Calculated properties

Crystal & Symmetry & Case & Method & Remark & Result & experiment \\
\hline
trigonal In$_3$Hf$_2$CCl$_2$ & P$\bar{3}$m1 & - & r²SCAN+rVV10 & - & V/N 22 Å³/atom & - \\
AlS & P63/mmc & - & a fit to the RPA's screening (on r²SCAN's bands) & - & inverse screening radius 1.20 Å⁻¹ & - \\
orthorhombic Ag$_2$Mg & Cmcm & - & DFT (r2SCAN) & - & V/N 18 Å³/atom & - \\
cubic K$_6$AsOBr & F$\bar{4}$3m & - & hybrid DFT (HSE06) & - & calculated energy gap 0.4 eV & - \\
orthorhombic NiYGe$_3$ & Cmmm & - & DFT (r2SCAN) & - & root mean square Fermi velocity 6.85 10⁵ m/s; plasma frequency anisotropy ω$_p$,max/ω$_p$,min 1.90 & - \\
orthorhombic Ca$_2$BaF$_6$ & Immm & - & HSE06, of the electrons alone, at long wavelengths & - & birefringence δ 0.004; refractive index n 1.469 & - \\
orthorhombic NbCsTeO$_6$ & Ima2 & temperature: 300 & Boltzmann equation in PET-MAD, on a structure that the potential relaxed and DFT didn't & - & mean LTC at room temperature (phonon Boltzmann equation, machine-learned force field) 3.60 W m-1 K-1; lattice contribution to the thermal conductivity at room temperature, maximum over all directions (Boltzmann transport, machine-learnt potential) 3.88 W m-1 K-1; lowest directional lattice thermal conductivity at room temperature from the Boltzmann transport equation with a machine-learning interatomic potential 3.18 W m-1 K-1; max-to-min anisotropy ratio of the phonon thermal conductivity at room temperature from BTE calculations with a machine-learned force field 1.22; directionally averaged lattice thermal conductivity κ$_L$ of the isotopically pure crystal at room temperature from the phonon BTE with an ML potential 3.61 W m-1 K-1; mean frequency-normalised phonon linewidth at room temperature from MLIP-based Boltzmann transport 1.9 % & - \\
NaCu4P2 & P42/mnm & - & DFT (r2SCAN) & - & net spin moment 0.0 Bohr magnetons per atom & - \\
hexagonal BiPtBa & P$\bar{6}$m2 & - & r²SCAN+rVV10 & - & formation energy -0.9 eV per atom & - \\
TiReTc & P3m1 & - & r²SCAN, for the best-conducting or the mean polarisation & above a zero of ε1 at 0.59 eV that is too damped to count & energy of the lowest-lying plasmon mode for the most conducting or the mean polarization 15.58 eV & - \\
AlCl3 & P63/mmc & - & r²SCAN+rVV10 & - & net spin moment 0.0 Bohr magnetons per atom & - \\
hexagonal AgPt & P6$_3$/mmc & - & DFT (r2SCAN) & - & formation energy -0.1 eV per atom & - \\
trigonal Li$_6$PCl$_3$ & P3m1 & - & DFT (LDA) & - & TDDFT absorption depth at 30.4 nm 642.3 nm; TDDFT absorption depth at 58.4 nm 22.1 nm; TDDFT reflectance at 30.4 nm 0.10 %; TDDFT reflectance at 58.4 nm 3.4 %; optical penetration depth at 30.4 nm divided by that at 58.4 nm 29.1 & - \\
orthorhombic NbTaBaO$_6$ & Pmc2$_1$ & - & r²SCAN, Reuss's bound at 300 K & - & bulk modulus (Reuss bound) at room temperature calculated with r²SCAN 116.9 GPa & - \\
hexagonal Al$_2$K$_2$As$_2$O$_7$ & P6$_3$mc & - & hybrid DFT (HSE06) & - & calculated energy gap 5.8 eV & - \\
orthorhombic Ga$_3$MgEr & Imma & - & a learned potential, quasi-harmonic to first order, on a structure that the potential relaxed and DFT didn't & - & α$_L$ (directional avg., 300 K, ML potential) 16.7 10⁻⁶/K; Grüneisen parameter γ at room temperature (MLIP) 1.66; (∂P/∂T)_V at room temperature from a machine-learned interatomic potential 3.44 MPa/K; MLIP-predicted coefficient of thermal expansion α$_a$ at room temperature 12.9 10⁻⁶/K; linear thermal expansion coefficient along the b axis at room temperature from a machine-learned potential 20.7 10⁻⁶/K; thermal expansion coefficient along the c axis at room temperature from a machine-learned potential 16.5 10⁻⁶/K & - \\
LaAu4 & I4/mmm & - & DFT (r2SCAN) & - & calculated density 14.16 g cm⁻³; atomization energy per atom 4.16 eV per atom; D(E$_F$) 0.30 per eV per atom & - \\
monoclinic NbBiO$_4$ & P2/c & - & DFT (PBE) & - & V/N 14 Å³/atom & NbBiO4 (P-1): volume = 13.55 Å³/atom (diffraction) \\
Cs2SrHgBr6 & I4/m & - & r²SCAN+rVV10 & - & net spin moment 0.0 Bohr magnetons per atom & - \\
monoclinic HfGeAs$_2$Te$_6$ & Cm & gap: G0W0, wavelength: 1064, thickness: 500 & r²SCAN+rVV10 with independent particles and G0W0's gap, where absorption reaches 1 per μm & - & E(α = 1 μm⁻¹) 0.60 eV & - \\
rhombohedral BiSnRb$_3$H$_2$ & R3m & - & hybrid DFT (HSE06) & - & calculated energy gap 1.0 eV & - \\
trigonal NaKSbF$_7$ & P3 & - & r²SCAN+rVV10 & - & calculated density 2.99 g cm⁻³; decomposition energy (negative if stable) 138 meV per atom; atomization energy per atom 3.82 eV per atom & - \\
monoclinic TiHfK$_4$O$_6$ & Cm & - & at 0 K, r²SCAN & - & maximum clamped Pockels coefficient r^S 4.46 pm/V; maximum clamped electro-optic figure of merit n³r 25.9 pm/V; max. n³r^S/ε (ε parallel to the field) 1.56 pm/V & - \\
rhombohedral MoB$_3$ & R$\bar{3}$m & - & DFT (LDA) & - & TDDFT absorption depth at 30.4 nm 12.9 nm; TDDFT absorption depth at 58.4 nm 6.5 nm; TDDFT reflectance at 30.4 nm 1.49 %; TDDFT reflectance at 58.4 nm 36.5 % & - \\
orthorhombic Al$_4$Sr$_3$Ge$_4$ & Immm & - & DFT (r2SCAN) & - & formation energy -0.4 eV per atom & - \\
Tl2Mg(CO3)2 & R-3m & - & DFT (r2SCAN) & - & V/N 14 Å³/atom & - \\
3R-GaAgO$_2$ & - & - & hybrid DFT (HSE06) & - & V/N 12 Å³/atom & GaAgO2 (Pna21): volume = 13.59 Å³/atom (293 K, diffraction) \\
LaPdBi2 & P4/nmm & - & DFT (r2SCAN) & - & root mean square Fermi velocity 5.13 10⁵ m/s; ratio of the second-smallest to the smallest plasma frequency 1.9 & - \\
TlLuF6 & R-3 & - & DFT (r2SCAN) & - & formation energy -3.1 eV per atom & - \\
cubic InLaLi$_2$ & Fm$\bar{3}$m & - & DFT (r2SCAN) & - & fully quasi-harmonic mean linear thermal expansivity at room temperature computed with r2SCAN 22.2 10⁻⁶/K; proportion of the positive part of the thermal expansion coefficient α at room temperature cancelled by phonons with Grüneisen parameter γ < 0, from the r2SCAN functional 0.0 % & - \\
rhombohedral AgK$_3$Se$_2$ & R$\bar{3}$c & - & hybrid DFT (HSE06) & - & calculated energy gap 3.0 eV & - \\
orthorhombic CaLi$_2$C & Pmmn & - & DFT (r2SCAN) & - & net spin moment 0.0 Bohr magnetons per atom & - \\